DFT results

With rev-vdW-DF2, we obtain for Pb2SiC in Pmm2 (-3.6% uniaxial strain along [001]) a volume per atom of 23.1 Å³ per atom. With r2SCAN meta-GGA, we obtain for orthorhombic Mo2Ti2CN3 in Imm2 a volume per atom of 10.0 Å³ per atom. Calculations on orthorhombic Cd3SeTe2 in Imm2 (-0.75% isotropic strain within the (010) plane) with PET-MAD-S 1.6 (machine-learned potential) yield a volume per atom of 32.8 Å³ per atom. With PET-OMat-S (machine-learned potential), we obtain for HfTiO4 in Pc (-0.75% uniaxial strain along [001]) a volume per atom of 10.9 Å³ per atom. With GFN1-xTB (tight binding), we obtain for monoclinic GeSi9 in Cm (under 1.5 GPa pressure) a volume per atom of 21.8 Å³ per atom. With GGA-PBEsol, we obtain for hexagonal Y5Sb3 in P6_3/mcm a volume per atom of 26.6 Å³ per atom. With GGA-PBEsol, we obtain for hexagonal AgNa5Te3 in P-62m a volume per atom of 32.3 Å³ per atom. Calculations on trigonal TiO2 in P3_221 (+0.75% isotropic strain within the (0001) plane) with GFN1-xTB (tight binding) yield a volume per atom of 17.1 Å³ per atom. As measured, unstrained TiO2 (P42/mnm) has a volume of 10.38 Å³/atom (diffraction). Calculations on alpha-NiS (+1.2% isotropic strain within the (0001) plane) with PET-OMat-S (machine-learned potential) yield a volume per atom of 13.5 Å³ per atom. Measurements on unstrained NiS (P63/mmc) find a volume of 13.71 Å³/atom (300 K, diffraction). Calculations on rhombohedral AlAg2Ba in R-3m with GGA-PBEsol yield a volume per atom of 26.1 Å³ per atom. Calculations on HfPtSi in Pnma (+3.6% biaxial strain in the (001) plane) with GGA-PBEsol yield a volume per atom of 16.5 Å³ per atom. Experiment gives unstrained HfPtSi (Pnma) a volume of 15.91 Å³/atom (diffraction). Calculations on tetragonal Al2GaIn3Sb6 in P-4m2 with GGA-PBEsol yield a volume per atom of 31.7 Å³ per atom. With GGA-PBE, we obtain for cubic InMnNi2 in Pm-3m a volume per atom of 14.0 Å³ per atom. As measured, InMnNi2 (Fm-3m) has a volume of 13.96 Å³/atom (diffraction). With GGA-PBE, we obtain for Ti2C in R-3m (-1% biaxial strain in the (10-10) plane) a volume per atom of 13.1 Å³ per atom. Calculations on rock-salt PbTe in Fm-3m (+2% strain applied along the [001] axis) with GFN1-xTB (tight binding) yield a volume per atom of 30.8 Å³ per atom. Experiment gives unstrained PbTe (Fm-3m) a volume of 33.60 Å³/atom (diffraction). With Stillinger-Weber (force field), we obtain for monoclinic Zn2CdSeTe2 in Cm (-1.2% isotropic strain within the (010) plane) a volume per atom of 27.7 Å³ per atom. With rigid-ion Morse (force field), we obtain for orthorhombic Ge3SiO8 in Immm a volume per atom of 9.1 Å³ per atom. Calculations on δ-MoN in P63mc (-1% biaxial strain in the (0001) plane) with PET-OMAD-S (machine-learned potential) yield a volume per atom of 9.7 Å³ per atom. In the lab, unstrained MoN (P63mc) shows a volume of 10.01 Å³/atom (diffraction). Calculations on rhombohedral Bi2O2Te in R3m with rev-vdW-DF2 yield a volume per atom of 21.6 Å³ per atom. With PET-OMat-S (machine-learned potential), we obtain for TiMoN2 in R-3m a volume per atom of 9.8 Å³ per atom. With GGA-PBE, we obtain for BaHfZn2 in P4/mmm a volume per atom of 24.4 Å³ per atom. Calculations on rhombohedral AlGaIn2O6 in R3 (+2.25% strain applied along the [0001] axis) with MACE-MPA-0 (machine-learned potential) yield a volume per atom of 11.3 Å³ per atom. With WC, we obtain for Pd2Ni2GeSi3 in Pm (-1.5% biaxial strain in the (001) plane) a volume per atom of 13.6 Å³ per atom. Calculations on monoclinic Mo3WS4Se4 in Cm (+4.5% strain applied along the [001] axis) with PBE+D3(BJ) yield a volume per atom of 19.1 Å³ per atom.